Calculated properties

* monoclinic CuNiRh₂ (space group #8), +1.5% uniaxial strain along [100], other dimensions held: DFT (r2SCAN) electronic DOS in a window of about ±0.2 eV centered on the Fermi energy 1.381 states/eV per atom, Fermi-surface average of vF 2.178 10⁵ m/s
* trigonal SnHfS₂Se₂ (space group #156), -3% biaxial strain in the (0001) plane: DFT (PBEsol) computed E_gap 0.30 eV
* rhombohedral NbKSe₃ (space group #160), at 1.5 GPa: DFT (r2SCAN) relative volume change -3.347 %
* zinc-blende AlAs (space group F-43m), -1% uniaxial strain along [111]: DFT (PBE) minimum optical phonon frequency ω_min at the Γ point (imaginary modes negative) 347.4 cm-1, average ε∞ 9.502; vs expt.: unstrained AlAs (F-43m): electronic permittivity = 8.16
* SiO2 (space group Cmcm): Tersoff (force field) atomic volume 19.7 A^3/atom; vs expt.: SiO2 (P3221): volume = 12.58 Å³/atom (298 K, diffraction)
* Sn2GaTaO6 (space group P4/mmm): DFT (PBE) atomic volume 12.8 A^3/atom
* Sr2ZrVO6 (space group P4/mmm), +4.5% biaxial strain in the (001) plane: LAK total magnetic moment per atom 0.10 μB/atom
* orthorhombic TiHfSr₂O₆ (space group #25), +3% biaxial strain in the (001) plane, other dimensions held: SCAN electron effective mass 1.60 mₑ
* monoclinic InY₆BN₈ (space group #12): DFT-LDA electron effective mass 0.27 mₑ
* orthorhombic In₂SbCl (space group #31), +2% uniaxial strain along [010]: DFT (PBEsol) atomic volume 29.0 A^3/atom
* rhombohedral Ni₄Pt (space group #166), -2% biaxial strain in the (0001) plane: PET-OMat-S (machine-learned potential) energy relative to the unstrained structure 14.09 meV per atom, ⟨σ∥⟩ (tension positive) -9.843 GPa
* rhombohedral ScGaO₃ (space group #167): DFT (r2SCAN) electron effective mass 0.42 mₑ
* hexagonal Pd₂Co₂SiGe (space group #187): PET-OMat-S (machine-learned potential) (remark: not the ground state) C11 92.79 GPa, C12 335.7 GPa, C13 99.09 GPa, C33 271.7 GPa, C44 33.76 GPa
* monoclinic Cu₇InO₄ (space group #12), +0.5% uniaxial strain along [001]: MACE-MPA-0+D3(BJ) (machine-learned potential) atomic volume 13.8 A^3/atom
* hexagonal Sn₆Mn₆Mg (space group #191), -0.5% biaxial strain in the (0001) plane: DFT (PBEsol) atomic volume 16.7 A^3/atom
* tetragonal NbZrPb₂O₆ (space group #123), +1% uniaxial strain along [001]: DFT (PBEsol) atomic volume 13.7 A^3/atom
* tetragonal SnTiSr₂O₆ (space group #87), +1.6% uniaxial strain along [100]: r2SCAN+rVV10 energy relative to the unstrained structure 2.425 meV per atom, uniaxial stress σ (positive in tension) 3.890 GPa
* FeAg (space group R-3m): EAM (force field) atomic volume 14.9 A^3/atom
* monoclinic Ge₃Sn₃Si₂ (space group #8), at 1.5 GPa: revPBE total DOS at the Fermi energy 0.029 states/eV per atom
* trigonal Al₂Ga₃InSb₆ (space group #156): DFT-LDA atomic volume 29.0 A^3/atom
* PtSe2 (space group P-3m1), on the lattice of PtS2: PBE+D3(BJ) C13 115.0 GPa, C33 157.6 GPa, C44 104.4 GPa, ν (Hill average) 0.311; vs expt.: PtSe2 (layered, P-3m1): C33 = 31.8 GPa (film, low-frequency Raman and coherent phonon spectroscopy)
* VBiTe₃, freestanding sheet, on the lattice of BiSbTe3: r2SCAN+D3(BJ) (remark: doubtful) electron affinity 4.63 eV
* orthorhombic Sn₂PbBaO₆ (space group #38), +1.6% biaxial strain in the (001) plane: HSE06@PBE computed minimum direct energy gap 2.581 eV
* MgZnO2 (space group Pm): vdW-DF-cx electron effective mass 0.26 mₑ
* BaSrOS (space group P4/mmm): DFT (PBE) (remark: doubtful) electron effective mass 0.43 mₑ
* monoclinic InScYN₃ (space group #6): DFT (PBE) electron effective mass 0.47 mₑ
* orthorhombic Ta₂O₅ (space group #65): HSE06@PBE computed E_gap 3.94 eV; vs expt.: Ta2O5 (phase not stated): band gap = 4.0 eV (approximate)
* Nb9Ni4Ga (space group I4/mcm): DFT (PBE) total magnetic moment per atom 0.00 μB/atom
* tetragonal PbLi₂NAs (space group #123), -0.5% biaxial strain in the (001) plane: DFT (PBE) electronic DOS in a window of about ±0.2 eV centered on the Fermi energy 0.565 states/eV per atom, energy relative to the unstrained structure 0.459 meV per atom, ⟨σ∥⟩ (tension positive) -0.716 GPa
* Hf3Zr2O10 (space group I4/mmm): rSCAN (remark: doubtful) harmonic mean of the directional hole effective masses 0.737 mₑ
* hexagonal CuMg₂ (space group #180): MACE-MPA-0 (machine-learned potential) ΔHf -0.11 eV/atom; vs expt.: CuMg2 (Fddd): formation enthalpy = -28.8 kJ/mol (298 K)
* tetragonal Sn₇Ir₅ (space group #107), +3% uniaxial strain along [001], other dimensions held: DFT (PBE) nearest-neighbor distance averaged over all atoms 2.692 Å, min. Sn–1NN distance 2.640 Å, distance from tin to the furthest atom in its first coordination sphere 3.376 Å